Simulation summary

We ran DFT (r2SCAN) on triclinic Lu₇SnW₁₁SbO₄₈ (No. 1) and found that its enthalpy of formation is -2.7 eV atom⁻¹.

When orthorhombic bismuth oxide iodate (No. 29) is calculated with r²SCAN+D4, the enthalpy of formation is -0.8 eV atom⁻¹.

When Cs6BaBi4Zr4O18 (P2/m) is calculated with DFT (r2SCAN), the enthalpy of formation is -2.3 eV atom⁻¹.

We ran r²SCAN+rVV10 on orthorhombic RbKBeSiSe₄ (No. 22) and found that its enthalpy of formation is -1.1 eV atom⁻¹.

When monoclinic CdZnBe₂O₄ (cadmium zinc beryllium oxide) (No. 7) is calculated with DFT (r2SCAN), the enthalpy of formation is -2.1 eV atom⁻¹.

We ran DFT (r2SCAN) on trigonal Ba₂Zr₇O₁₆ (barium zirconium oxide) (No. 163) and found that its enthalpy of formation is -3.7 eV atom⁻¹.

We ran r²SCAN+rVV10 on Ag2HgSnTe2S2 (C2) and found that its enthalpy of formation is -0.2 eV atom⁻¹.

We ran hybrid DFT (HSE06) on cubic Cu₃WO₆ (copper tungsten oxide) (No. 205) and found that its enthalpy of formation is -1.3 eV atom⁻¹.

When monoclinic CaUZr₂₂O₂₄N₁₆ (No. 6) is calculated with r²SCANh, the enthalpy of formation is -2.9 eV atom⁻¹.

When orthorhombic Al₂Te₂S (No. 20) is calculated with r²SCAN+rVV10, the enthalpy of formation is -0.7 eV atom⁻¹.

When trigonal InTh₂N₃ (indium thorium nitride) (No. 156) is calculated with DFT (r2SCAN), the enthalpy of formation is -1.2 eV atom⁻¹.

We ran DFT (r2SCAN) on hexagonal La₅CSb₃ (No. 193) and found that its enthalpy of formation is -1.1 eV atom⁻¹.

When orthorhombic Ba₄MgTeO₈ (No. 65) is calculated with r²SCAN+rVV10, the enthalpy of formation is -2.7 eV atom⁻¹.

When trigonal Ce₈BiTh₃O₂₄ (cerium bismuth thorium oxide) (No. 164) is calculated with DFT (r2SCAN), the enthalpy of formation is -3.6 eV atom⁻¹.

We ran DFT (r2SCAN) on BaAl3O(BO3)3 (P213) and found that its enthalpy of formation is -3.0 eV atom⁻¹.

When orthorhombic platinum monogermanide is calculated with DFT (r2SCAN), the enthalpy of formation is -0.5 eV atom⁻¹. As measured, it has a formation enthalpy of -90.79 kJ/mol, or -0.4705 eV/atom (direct synthesis calorimetry).